{"compound": "Cd2CoMn", "space_group": "P4/mmm", "method": "PET-OMat-S (machine-learned potential)", "cell volume per atom [Å³ per atom]": 16.5}
{"compound": "Ba2IrO4", "space_group": "I4/mmm", "system": "-1% biaxial strain in the (001) plane", "method": "DFT-LDA", "cell volume per atom [Å³ per atom]": 14.4}
{"compound": "breathing pyrochlore Cr4CuInSe8", "system": "spins parallel", "method": "DFT (PBEsol)", "cell volume per atom [Å³ per atom]": 20.7}
{"compound": "FeP2Ta6", "space_group": "P-62m", "method": "DFT (PBEsol)", "cell volume per atom [Å³ per atom]": 15.4}
{"compound": "KO2Y", "space_group": "P63/mmc", "system": "at 10 GPa", "method": "r2SCAN meta-GGA", "cell volume per atom [Å³ per atom]": 14.6}
{"compound": "FeCo4Zn", "space_group": "C2/m", "method": "MACE-MPA-0 (machine-learned potential)", "cell volume per atom [Å³ per atom]": 11.6}
{"compound": "Ni2P4Pd2Zr3", "space_group": "Pm", "method": "r2SCAN meta-GGA", "cell volume per atom [Å³ per atom]": 15.8}
{"compound": "CaCu4O6Pb", "space_group": "Pmm2", "method": "MACE-MPA-0 (machine-learned potential)", "cell volume per atom [Å³ per atom]": 13.7}
{"compound": "AgCa2ScTe4", "space_group": "P2/m", "method": "r2SCAN meta-GGA", "cell volume per atom [Å³ per atom]": 29.6}
{"compound": "Ga3Se2S", "space_group": "P3m1", "system": "-1.5% biaxial strain in the (0001) plane", "method": "r2SCAN+D3(BJ)", "cell volume per atom [Å³ per atom]": 22.9}
{"compound": "AgAlPbSe4", "space_group": "I-4", "method": "PET-OMAD-S (machine-learned potential)", "cell volume per atom [Å³ per atom]": 26.9}
{"compound": "GaNiPtRh", "space_group": "F-43m", "system": "+0.75% biaxial strain in the (110) plane", "method": "DFT-LDA", "cell volume per atom [Å³ per atom]": 12.9}
{"compound": "pyrochlore Bi2Sn2O7", "space_group": "Fd-3m", "method": "HSE06 hybrid DFT", "cell volume per atom [Å³ per atom]": 13.6}
{"compound": "GeNi6Si", "space_group": "R-3m", "method": "r2SCAN meta-GGA", "cell volume per atom [Å³ per atom]": 10.7}
{"compound": "Fe3Pt", "space_group": "Pm-3n", "system": "spins parallel", "method": "AM05", "cell volume per atom [Å³ per atom]": 12.6, "experimental value": "Fe3Pt (Pm-3m): volume = 12.97 Å³/atom (diffraction)"}
{"compound": "S3Sc2Y", "space_group": "P-3m1", "system": "-3% uniaxial strain along [11-20]", "method": "MACE-MPA-0 (machine-learned potential)", "cell volume per atom [Å³ per atom]": 18.6}
{"compound": "Na", "space_group": "Im-3m", "method": "DFT-LDA", "cell volume per atom [Å³ per atom]": 33.3, "experimental value": "volume = 39.49 Å³/atom (293 K, diffraction)"}
{"compound": "SSe2", "space_group": "P1", "method": "rev-vdW-DF2", "cell volume per atom [Å³ per atom]": 28.9}
{"compound": "Ni6PtSn", "space_group": "P4/mmm", "method": "DFT (PBEsol)", "cell volume per atom [Å³ per atom]": 12.0}
{"compound": "Al2MgSe4", "space_group": "I-42m", "method": "r2SCAN meta-GGA", "cell volume per atom [Å³ per atom]": 25.2}
{"compound": "Ni7Li3", "space_group": "C2/m", "method": "DFT (PBEsol)", "cell volume per atom [Å³ per atom]": 10.5}
{"compound": "COTe", "space_group": "R3m", "system": "at 2 GPa", "method": "PBEsol+D3", "cell volume per atom [Å³ per atom]": 21.2}
{"compound": "YMnSb2", "space_group": "P4/nmm", "method": "r2SCAN meta-GGA", "cell volume per atom [Å³ per atom]": 24.3}
{"compound": "cesium vanadium trichloride", "space_group": "P63/mmc", "system": "+1% biaxial strain in the (0001) plane", "method": "PET-OMat-S (machine-learned potential)", "cell volume per atom [Å³ per atom]": 30.3, "experimental value": "unstrained CsVCl3 (P63/mmc): volume = 26.79 Å³/atom (diffraction)"}